DFT results

We ran DFT-PBEsol on Pt3Nb2Ta in P4/mmm, no. 123 and found that its calculated band gap is 0.0 eV.
We ran mTASK on ordered MgSe0.5Te0.5 in I-42d, no. 122 (-1.2% biaxial strain in the (001) plane) and found that its calculated band gap is 5.0 eV.
We ran DFT-PBEsol on ordered Cs0.25Rb0.25K0.5CdAs in C2/m, no. 12 (+2.4% uniaxial strain along [001]) and found that its calculated band gap is 0.0 eV.
When Cd3Be2Se5 in R3m, no. 160 (on the lattice of Be2Zn3Se5) is calculated with DD-r2SCANH, the calculated band gap is 2.7 eV.
We ran PBEsol+U on Cu2SnSiO6 in Pmm2 (remark: not the ground state; doubtful: it relaxed to a cell whose proportions differ from the given one's by over 8%) and found that its calculated band gap is 1.3 eV.
When NaLiH2Se2 in P1 is calculated with PBEsol+D3, the calculated band gap is 2.6 eV.
We ran PBEsol+DMFT on CrSi2 in I4/mmm and found that its calculated band gap is 0.0 eV. Measurements on CrSi2 (P6222) find a band gap of 0.35 eV.
We ran PBEsol+DMFT on MoTa2ZrSi2 in Cm, no. 8 and found that its calculated band gap is 0.0 eV.
When SnPbLa2O6 in R-3, no. 148 is calculated with DFT-HSE06, the calculated band gap is 3.4 eV.
When ordered Sn0.2Ge0.1Si0.7 in R3m, no. 160 is calculated with DFT-HSE06, the calculated band gap is 0.6 eV.
When Cu2Au7 in P-31m is calculated with DFT-HSE06, the calculated band gap is 0.0 eV.
We ran LAK on Co2SrGe2 in I4/mmm, no. 139 and found that its calculated band gap is 0.0 eV.